CuAgHgSnTe4 (I-4), +1.5% (001) biaxial strain; GGA-PBEsol; volume 32 Å³ per atom
CaHfS3 (R-3); GGA-PBEsol; median energy of the optical transitions 4.920 eV
LaPdPtGe2 (F222), F222 order; HSE06 (remark: doubtful: it includes the strain energy of another functional's geometry); formation energy -1.0 eV per atom
La5Sn3 (P63/mcm); SevenNet-0 (machine-learned potential); volume 35 Å³ per atom
Ag3Au3O4 (R-3m), uniaxial [0001] strain of +2.4%; LDA; density of states within about 0.2 eV of the Fermi level 0.744 states/eV per atom
inverse perovskite LiSrH3 (Pm-3m); SCAN; formation energy -0.6 eV per atom
Ti2ZrMoSe8 (C2/m); rVV10; computed band gap 0.0 eV
Gd4SnPTe2 (Imma), C2/m order with 46% unlike pairs; HSE06 (remark: doubtful: it includes the strain energy of another functional's geometry); formation energy -1.4 eV per atom
In3TiSn2N2 (P3m1); r²SCAN+SOC; volume 20 Å³ per atom
CaPdSi (P21/c); HSE12s; computed band gap 0.0 eV
delta-K3AlF6, +1% (001) biaxial strain; evGW@r²SCAN; computed smallest direct gap 11.77 eV
Y5HfN6 (C2/m), at 10 GPa; HSE12s; density of states within about 0.4 eV of the Fermi level 0.104 states/eV per atom
Al3GaP4S12Se4 (P1), -1% (001) biaxial strain; PET-MAD-S 1.6 (machine-learned potential); volume 24 Å³ per atom
Rb2GeClBr5 (I4mm), +0.8% (001) biaxial strain; PET-MAD-S 1.6 (machine-learned potential); volume 32 Å³ per atom
NaBaHgBi (F-43m), +1.5% biaxial strain in the (111) plane; GGA-PBEsol; energy relative to the unstrained cell 1.722 meV/atom; mean in-plane stress, positive in tension 0.651 GPa
Zr2MnIr2ZnAl2 (Fmm2); r²SCAN; formation energy -0.6 eV per atom
Ca5Cd4Al (P4/mmm); HSE06; formation energy -0.3 eV per atom
C2N4O4Se3 (C2/c); r²SCANh; computed band gap 1.8 eV
ZnS (P63/mmc); GGA-PBEsol; volume 19 Å³ per atom [measured: ZnS (8-layer polytype, P63mc): volume = 19.71 Å³/atom (diffraction)]
LaMnSbO6 (P312), under 3 GPa; r²SCAN; net magnetic moment 0.3 μB per atom
H4Hg2N2BrCl (Pmm2), +2.4% (001) biaxial strain; r²SCAN (remark: doubtful); hole mass (harmonic mean over directions) 0.897 m_e
HfCo2Sn (P42/mmc), FM; r²SCAN; density of states within about 0.4 eV of the Fermi level 0.287 states/eV per atom; spin polarisation near the Fermi level 76.70 %; largest spin moment on one atom 1.214 μB
C5FeS5 (C2/c), at 6 GPa; HSE06; computed smallest direct gap 2.180 eV
CuZnAlSe3 (Cm); GGA-PBEsol; formation energy -0.6 eV per atom